DFT results

r2SCAN meta-GGA gives KLiNb2O6 (space group R3, rhombohedral) (with the lattice vectors of LiAgNb2O6) a computed bandgap energy of 4.13 eV. r2SCAN+rVV10 predicts that ZnSnO2 (space group P4mm) (at 1 GPa) has a computed bandgap energy of 1.41 eV. PBE+D3 predicts that Na5Sr2Bi3 (space group I4/mmm) has a computed bandgap energy of 0.00 eV. HSE06@PBE predicts that indium monoiodide (space group Cmcm, orthorhombic) (under 3 GPa) has a computed bandgap energy of 1.02 eV. PBE+D3(BJ) gives HfZr2TaSe8 (space group P2/m, monoclinic) (-2.4% [001] uniaxial strain) a computed bandgap energy of 0.00 eV. HSE06 hybrid DFT predicts that Ba2AlVO6 (space group Pmm2, orthorhombic) (with the lattice vectors of Ba2FeVO6) has a computed bandgap energy of 1.59 eV. DFT (PBE) predicts that Lu2CoIn3 (space group P63/mmc) (spins alternating (0001) planes) has a computed bandgap energy of 0.00 eV. optB88-vdW gives Si2CGe (space group I-42d) (+1.5% biaxial strain in the (100) plane) a computed bandgap energy of 0.57 eV. rVV10 predicts that MgNiS2 (space group Fd-3m) has a computed bandgap energy of 0.00 eV. PBEsol0 predicts that TiSO5 (space group Pnma) (at 6 GPa) has a computed bandgap energy of 4.50 eV. In the lab, Sn3N4 (Fd-3m) shows a band gap of 1.6 eV (powder, soft X-ray absorption and emission spectroscopy). PW91 gives tin(IV) nitride (space group P31c, trigonal) a computed bandgap energy of 0.37 eV. When Ga2PAs (alloy, F-43m) is measured, the band gap is 2.0 eV (300 K). PBE+D3(BJ) gives Ga2PAs (space group P3m1, trigonal) (P3m1 ordering, 17% unlike pairs) a computed bandgap energy of 1.08 eV.